We ran DFT (r2SCAN) on Sr8Ga2Ge [C2/m] and found that its elastic stiffness constant C44 is 18.4 GPa, its elastic stiffness constant C55 is 7.0 GPa, its elastic stiffness constant C66 is 19.4 GPa, its elastic stiffness constant C15 is -5.4 GPa, its elastic stiffness constant C25 is -0.3 GPa and its elastic stiffness constant C35 is -2.6 GPa.
When V5Ge2B [I4/mcm] is calculated with DFT (r2SCAN), the 2p-projected electron count per B site in the occupied bands is 2.6 and the DOS-weighted average of E − EF over occupied B 2p states is -3.67 eV.
We ran r2SCAN+U on ε-iron(III) oxyhydroxide and found that its electron density-of-states effective mass is 10 m₀, its NC (300 K) is 7.9e+20 per cm³, its ΔE to next CB (same spin) is 0.30 eV, its effective hole mass is 1.3 m₀, its hole density-of-states effective mass is 1.9 m₀ and its 300 K effective density of valence-band states NV is 6.7e+19 per cm³.
In experiments on ErTl3 (Pm-3m), the volume is 25.32 Å³/atom (diffraction). When ErTl3 [Pm-3m] is calculated with DFT (r2SCAN), the atomic volume is 26.0 Å³/atom.
We ran DFT (r2SCAN) on intermetallic Sr2IrPt3Al4 [P-4m2] and found that its shear modulus is 43.2 GPa, its Young's modulus is 115 GPa, its lateral contraction ratio ν is 0.33, its density is 9.08 g/cm^3, its hydrostatic bulk modulus is 110 GPa and its universal anisotropy is 0.12.
We ran hybrid DFT (HSE06) on CsMn2SnBr8 (cesium manganese tin bromide) [P-3] and found that its max. abs. magnetic moment per Mn atom (within atomic spheres) is 4.35 μ_B and its max. abs. magnetic moment per Sn atom (within atomic spheres) is 0.21 μ_B.
We ran DFT (r2SCAN) on Y2Pt3GaGe4 [P-4m2] and found that its dNN(Pt–Ge) is 2.42 Å, its dNN(Ga–Ge) is 2.58 Å and its dNN(Y–Ge) is 3.10 Å.
When LaAu3In4 [P4/mmm] is calculated with DFT (r2SCAN), the reflectance at 450 nm is 62 %, the reflectance at 550 nm is 59 %, the reflectance at 633 nm is 60 % and the reflectance at 650 nm is 60 %.
We ran DFT (r2SCAN) on AlSrSiN3 [P2_1] and found that its modulus of the aluminum nuclear quadrupole coupling e²Qq/h is 4.55 MHz, its highest NQR transition frequency for Al is 1.28 MHz, its electric field gradient (EFG) Vzz at silicon nuclei is -2.41 ×10²¹ V/m² and its EFG asymmetry (Si) is 0.18.
When TiVO4 (titanium vanadium oxide) [P2_1/c] is calculated with r2SCAN+U shifted to the HSE06 gap, the calculated optical absorption onset relative to Eg is 0.03 eV, the direct absorption onset at α = 10 μm⁻¹ is 2.67 eV, the linear absorption coefficient (direct transitions, 589 nm) is 0.00 per μm and the theoretical maximum power conversion efficiency of a 0.5 μm thick solar cell from direct absorption is 14.3 %.
We ran r2SCAN+rVV10 on CuMo6Te6 [C2] and found that its dNN(Cu–Te) is 2.59 Å, its nearest-neighbour Mo–Mo distance is 2.63 Å and its dNN(Mo–Te) is 2.79 Å.
We ran r2SCAN + spin-orbit coupling on ZrSrSi3O9 [P-6c2] and found that its valence-band spin splitting Δv is 4 meV and its CB spin splitting is 0.00 meV.